Computed values

1. CaNiSi₂ [R3̄m]: HSE06 volume 17.5 Å³/atom
2. C₃₀H₁₈ [C2/c], pressure: 4 GPa: r²SCAN+D3(BJ) volume 8.5 Å³/atom [measured: C30H18 (C2/c) at ambient pressure: volume = 10.65 Å³/atom (296 K, diffraction)]
3. VMnFeIn [F4̄3m], in the unit cell of VMnFeAl: WC magnetic moment 0.21 μB/atom
4. Pt2IrNiSi4 [Pm]: MACE-MPA-0 (machine-learned potential) shear modulus (Hill average) 82.21 GPa, Young's modulus (Hill average) 215.6 GPa, Poisson's ratio (Hill average) 0.311, longitudinal speed of sound in a polycrystal 5.240 km/s, transverse speed of sound in a polycrystal 2.744 km/s, elastic Debye temperature 376.3 K
5. Ni2CoAl3 [P4/mmm]: LDA density of states within about 0.2 eV of the Fermi level 0.483 states/eV per atom
6. carbon dioxide-III [Cmce]: EV93 theoretical smallest direct gap 7.357 eV
7. ScTa₂Ga₄ [I4/mmm], (001) biaxial strain, ε = +1.5%: HSE06 theoretical band gap 0.00 eV
8. PbZrO3 [R-3], +0.5% uniaxial strain along [0001]: HSE06 (remark: doubtful: it relaxed to a cell whose proportions differ from the given one's by over 8%) theoretical band gap 4.03 eV
9. CuCd₂GaS₄ [I4̄2m]: MACE-MPA-0 (machine-learned potential) volume 22.6 Å³/atom
10. ScRuCuSn [F-43m]: r2SCAN elastic constant C44 69.33 GPa, Poisson's ratio (Hill average) 0.370, longitudinal speed of sound in a polycrystal 4.896 km/s, transverse speed of sound in a polycrystal 2.224 km/s, elastic Debye temperature 294.1 K
11. Ca₃PbSe₄ [I4/mmm]: r2SCAN formation energy -1.90 eV/atom
12. Ce₂CuO₄ [I4/mmm]: MACE-MPA-0 (machine-learned potential) lowest optical phonon at the zone centre (negative if imaginary) 67.16 cm⁻¹